## rhombohedral Sn₂Si₂CGe₃ (space group R3m), P = 1 GPa
GGA-PBEsol results
calculated band gap: 0.00 eV

## cubic ordered Sn₀.₂₅Si₀.₇₅C (space group P4̄3m), biaxially strained by -1% in the (111) plane
GW (G0W0@PBE) results
calculated band gap: 2.41 eV

## delta-Ni2Al3 (space group P-3m1)
r²SCAN results
calculated band gap: 0.00 eV

## orthorhombic ordered Mo₀.₅W₀.₅O₃ (space group Amm2), biaxially strained by +1.6% in the (001) plane
DFT-LDA results
calculated band gap: 1.12 eV

## orthorhombic Co₄HfTaSi₄ (space group Cmmm), lattice fixed to that of Co₄HfZrSi₄
GGA-PBEsol results
calculated band gap: 0.00 eV

## monoclinic ordered CoNiSi₀.₅Ge₀.₅ (space group Pm), -0.75% strain applied along the [001] axis
GGA-PBEsol results
calculated band gap: 0.00 eV

## ordered W₀.₅Mo₀.₅S₂, nanosheet, in-plane uniaxial ε = -1%, ⊥ shortest lattice translation
GGA-PBE results
calculated band gap: 1.69 eV

## rhombohedral ScInGa₂O₆ (space group R3), lattice fixed to that of ScAl₂InO₆
rSCAN results
calculated band gap: 4.08 eV

## orthorhombic ordered W₀.₅Mo₀.₅ (space group Cmmm), biaxially strained by +0.8% in the (100) plane
r²SCAN results
calculated band gap: 0.00 eV

## HgTe (space group P3221)
r²SCAN results
calculated band gap: 0.86 eV
experimental value: HgTe (F-43m): band gap 0.0 eV (300 K)

## orthorhombic PdSeS (space group Pca2₁), biaxially strained by -1.5% in the (001) plane
rVV10 results
calculated band gap: 0.00 eV
experimental value: unstrained PdSeS (PdS2 type): band gap 0.65 eV

## trigonal barium antimonate (space group P3̄1m), biaxially strained by -3.6% in the (112̄0) plane
HSE06@PBE results
calculated band gap: 4.71 eV

## trigonal Mn₄Sn₂CN (space group P3̄m1)
GGA-PBEsol results
calculated band gap: 0.00 eV

## BaSe3 (space group P-421m)
HSE06@PBE results
calculated band gap: 1.83 eV
experimental value: band gap 1.6 eV (powder, optical absorption edge)

## triclinic potassium orthostannate (space group P1̄), biaxially strained by -1.5% in the (001) plane
HSE06@PBE results
calculated band gap: 4.12 eV

## monoclinic YInN₂ (space group P2₁/m), biaxially strained by +1.5% in the (010) plane
HSE06@PBE results
calculated band gap: 1.31 eV

## orthorhombic ordered Hf₀.₅Zr₀.₅O₂ (space group Cmmm), P = 4 GPa
GW (G0W0@LDA) results
calculated band gap: 5.52 eV

## wurtzite GaN (space group P63mc), +1.5% biaxial strain in the (0001) plane, other dimensions held
GW (G0W0@PBE) results
calculated band gap: 2.54 eV
experimental value: unstrained GaN (wurtzite, P63mc): band gap 3.4 eV (at Γ)

## tetragonal Hf₂Au (space group I4/mmm), +1.5% biaxial (001) strain at constant perpendicular cell length
SCAN results
calculated band gap: 0.00 eV

## orthorhombic FeCoB₂ (space group Amm2), +2% strain applied along the [100] axis
GGA-PBE results
calculated band gap: 0.00 eV

## rhombohedral ordered CdS₀.₆Te₀.₄ (space group R3m)
GGA-PBE results
calculated band gap: 0.00 eV
experimental value: CdS0.6Te0.4 (alloy): optical gap 1.54 eV (film, direct allowed transition, Tauc plot)

## Zn4Ta2O9 (space group P-3c1), -1.5% biaxial strain in the (0001) plane
SCAN results
calculated band gap: 3.67 eV

## cubic Ca₃ZnO₄ (space group Pm3̄m)
r²SCAN results
calculated band gap: 1.67 eV

## monoclinic ordered Hf₀.₂₅Ti₀.₇₅O₂ (space group P2/m)
DFT-LDA results
calculated band gap: 1.96 eV

## ZrTiN2 (space group R-3m), +0.8% biaxial strain in the (0001) plane
GGA-PBE results
calculated band gap: 0.00 eV

## hexagonal ReWS₂Se₂ (space group P6̄m2), +1% strain applied along the [11̄00] axis
PBE+D3(BJ) results
calculated band gap: 0.00 eV

## Si3C2 (space group Imm2), at 10 GPa
GFN1-xTB (tight binding) results
calculated band gap: 0.00 eV

## L12 FePd₃ (space group Pm3̄m), biaxially strained by +2.4% in the (110) plane
GGA-PBE results
calculated band gap: 0.00 eV
experimental value: unstrained FePd3 (Pm-3m): band gap 0 eV (a metal, no gap)

## ordered AlTe₀.₅Se₀.₅, nanosheet, lattice fixed to that of Ga₂TeSe
HSE results
calculated band gap: 2.48 eV

## hexagonal NbWS₄ (space group P6̄m2), +1% strain applied along the [112̄0] axis
GFN1-xTB (tight binding) results
calculated band gap: 0.00 eV

## hexagonal BiVSe₄ (space group P6̄m2)
LAK results
calculated band gap: 0.00 eV

## alpha-V2O5 (space group Pmmn), +1% biaxial strain in the (100) plane, other dimensions held
GGA-PBEsol results
calculated band gap: 1.80 eV
experimental value: unstrained V2O5 (Pmmn): band gap 2.2 eV